Simulation summary

Compound, Symmetry, measured, Functional, Remark, Result
V3N, P6322, -, revTPSS, -, mean density of states in a window of roughly ±0.2 eV centred on E_F 1.129 states/eV per atom
Ge2Bi2S2Te3, R3m, -, HISS+SOC, doubtful: the gap is so narrow that the bands may be crossed or inverted, calculated minimum vertical band gap 0.142 eV
NbTi3B4, Cm, -, optB86b-vdW, doubtful: it includes the strain energy of another functional's geometry, excess enthalpy over a mechanical mixture of Cmcm NbB and Cmcm TiB -6.571 meV atom⁻¹
Ga3B2Sb5, Imm2, -, GGA-PBEsol, -, E_form 0.2 eV per atom
CuPt-ordered AlGaAs2, -, -, GW (G0W0 from HSE06), -, calculated minimum vertical band gap 2.130 eV
Al9NbTaHf, Fmm2, -, MACE-MPA-0 (machine-learned potential), -, E_form -0.4 eV per atom
Sr6GeO8, Fm-3m, -, r²SCAN, -, E_form -2.7 eV per atom
Heusler GaMnCo2, Fm-3m, -, HISS, doubtful, lowest optical-branch frequency at the BZ center (negative for an imaginary mode) 174.2 cm-1
AuLaF6, Fm-3m, -, HSE, -, mean density of states in a window of roughly ±0.2 eV centred on E_F 0.808 states/eV per atom
LiO, P-6m2, LiO (P63/mmc): volume = 8.47 Å³/atom (diffraction), SG4, -, volume per atom 8 Å^3/atom
PbLiN, P63mc, -, r²SCAN, -, volume per atom 17 Å^3/atom
LaPtN, P42/mmc, -, MACE-MPA-0 (machine-learned potential), -, volume per atom 19 Å^3/atom